First-principles data

Compound  Symmetry  System  Functional  Remark  Result  experiment
TiCo2Sn  P4/mmm  -  DFT (LDA)  -  net magnetization 0.32 Bohr magnetons per atom  TiCo2Sn (Fm-3m): saturation moment per atom 0.5 μB (low temperature compared to Tc, SQUID magnetometry)
Mn3Pt12Cu  P4/mmm  -  DFT (LDA)  -  net magnetization 0.78 Bohr magnetons per atom  -
MgHF  Pmn2_1  -  vdW-DF-C09  -  CBM effective mass 0.67 m₀  -
C7Si5  Pm  -  PET-MAD-S 1.6 (machine-learned potential)  without LO-TO splitting  highest Γ-point phonon frequency 1077 1/cm  -
HfO2 (hafnium oxide)  Pbcn  -  DFT (LDA)  -  theoretical direct band gap 4.595 eV  HfO2 (monoclinic, P21/c): smallest direct gap 5.61 eV (powder, 300 K, diffuse reflectance)
rock-salt gallium nitride  Fm-3m  -1.5% biaxial strain in the (110) plane  hybrid DFT (HSE06)  -  atomic volume 9.1 A^3/atom  unstrained GaN (P63mc): volume 11.52 Å³/atom (diffraction)
WSe2 (tungsten diselenide)  P-6m2  -  GFN1-xTB (tight binding)  doubtful: it relaxed to a cell whose proportions differ from the given one's by over 8%  CBM effective mass 0.61 m₀  -
ScIr2Hf  Fm-3m  -  DFT (r2SCAN)  -  average DOS within approximately ±0.2 eV of the Fermi level 0.761 states/eV per atom; Fermi velocity averaged over the Fermi surface 5.091 10⁵ m/s  -